SnEu₂Cl₆ (space group P6̄2m, #189) | r²SCAN+rVV10 | E_f: -2.28 eV/atom
GaGeS (space group R-3m) | r²SCAN | m_e*: 0.17 mₑ
LuH₆P₃O₆ (space group C2/m, #12) | r²SCAN | atomic volume: 12.8 Å³/atom
SnThAs (space group P4/nmm, #129) | r²SCAN | atomic volume: 26.4 Å³/atom
HgCl₂ (space group Pnma, #62) | r²SCAN | theoretical density: 5.34 g cm⁻³ | energy relative to competing phases: -91 meV per atom | cohesive energy: 1.81 eV/atom; vs experiment: density = 5.44 g/cm³ (orthorhombic, 298 K), cohesive energy = 529 kJ/mol (298 K)
ordered Na₀.₅Li₁.₅ZnI₄ (space group R3̄m, #166) | G0W0 with spin-orbit coupling | theoretical energy band gap: 3.95 eV
Nb₂ZrON₄ (space group Cmcm, #63) | r²SCAN | E_f: -1.66 eV/atom
brannerite-type V₂ZnO₆ | r²SCAN+rVV10 | theoretical density: 4.51 g cm⁻³ | cohesive energy: 5.55 eV/atom; vs experiment: V2ZnO6 (C2): density = 4.38 g/cm³ (single crystal, X-ray density)
Hf₂CBi (space group P6₃/mmc, #194) | r²SCAN | E_f: -0.66 eV/atom
Pt₂MnMo (space group P4/mmm, #123) | r²SCAN | √⟨v_F²⟩: 3.73 10⁵ m/s
Sn₂SrBaP₂ (space group P4mm, #99) | PBEsol with the coupling to phonons | γ: 6.99 mJ/(mol K²)
YCr2H6 (space group Pmma) | PBEsol | atomic volume: 7.7 Å³/atom
Rh₂SrBP (space group I4mm, #107) | phonons alone in r²SCAN, at 300 K | electronic mean free path ℓ at T = 300 K calculated with r²SCAN: 9.3 nm
chalcopyrite InCuTe₂ | r²SCAN | smallest principal value of the conduction-band effective mass tensor: 0.06 mₑ | heaviest principal electron mass: 0.07 mₑ | electron DOS mass: 0.06 mₑ | energy of the next band above the CBM at the same k-point, relative to the CBM: 0.97 eV | minimum energy separation to the next conduction band for states near the CBM: 0.86 eV | hole effective mass in the lightest direction: 0.50 mₑ; vs experiment: electron mass = 0.16 m_e (single crystal, density-of-states, from transport analysis, carrier concentration and mobility), hole mass = 0.78 m_e (single crystal, density-of-states mass from hole concentration against temperature)
ScCO₃F (space group Pmma, #51) | HSE06 (remark: without LO-TO splitting) | maximum zone-center phonon frequency (no LO-TO splitting): 1655 1/cm
Pt₄B (space group R3c, #161) | r²SCAN | TDDFT reflectance at 58.4 nm: 20.8 % | TDDFT reflectance at 30.4 nm: 3.05 % | 1/α at 58.4 nm (TDDFT): 4.7 nm | 1/α at 30.4 nm (TDDFT): 10.1 nm